DFT results

r²SCAN+D3 run on alpha-cadmium phosphide [P4_2/nmc, tetragonal] finished: calculated least direct gap = 0.43 eV [measured: band gap = 0.5 eV (tetragonal, approximate value)]
GGA-PBE run on tetragonal scheelite bismuth vanadate (remark: of the electrons alone, at long wavelengths) finished: refractive index = 2.64, birefringence = 0.216 [measured: BiVO4 (phase not stated): refractive index = 2.45 (single crystal, at 670 nm, mean refractive index)]
revTPSS run on BaMnF4 [Cmc21] finished: volume = 16.1 Å³/atom [measured: volume = 16.13 Å³/atom (296 K, diffraction)]
GGA-PBE run on Tl4Nb2S11 [P-1, triclinic] finished: formation energy = -0.57 eV/atom